DFT results

At the r²SCAN level, CuGaOSe (R3m) (at 6 GPa) shows a calculated bandgap of 0.00 eV.
According to PBE, TaPtTe4 (P2/m) has a calculated bandgap of 0.00 eV.
According to PBE+D3(BJ), BiI3 (P-31m) has a lattice parameter a of 7.510 Å, a cell parameter along the c axis of 6.926 Å, a mass per unit volume of 5.789 g/cm³ and an average nearest-neighbor distance of 3.095 Å. Experiment gives it a = 7.5, c = 6.9 Å (bimolecular hexagonal cell, electron diffraction). Experiment gives BiI3 (hexagonal, R-3) a density of 5.8 g/cm³ (298 K).
At the PBE level, beta-NiZn (Pm-3m) shows an atomic volume of 12.1 A^3/atom. Measurements on it find a volume of 12.30 Å³/atom (diffraction).
According to HSE06@PBE, ordered W0.75Mo0.25SeTe (Pm) (+2.4% uniaxial strain along [100]) has a calculated E_g^dir of 1.365 eV.
At the PBEsol level, BaSnGe3O9 (P-6c2) (+2.4% biaxial strain in the (10-10) plane) shows an atomic volume of 15.7 A^3/atom. As measured, unstrained BaSnGe3O9 (P-6c2) has a volume of 15.04 Å³/atom (diffraction).
At the HSE06@PBE level, SnSi5Ge6 (Pm) (+1.6% uniaxial strain along [100]) shows a calculated E_g^dir of 0.835 eV.
According to PBEsol, InAl2As3 (Imm2) has a calculated E_g^dir of 1.030 eV.